[PET-MAD-S 1.6 (machine-learned potential)] ordered Li2GeSe2.5S0.5 in P1, triclinic: shear modulus (Hill average) = 14.06 GPa, Young's modulus (Hill average) = 36.60 GPa, highest zone-centre vibration of the computed cell = 391.1 cm⁻¹, energy of mixing from Li2GeS3 and Li2GeSe3 in the Cc structure = 10.79 meV/atom
[MS2] monoclinic BaBiO3 in C2/m, monoclinic: volume = 16.6 Å³/atom; vs experimental value: volume 16.51 Å³/atom (diffraction)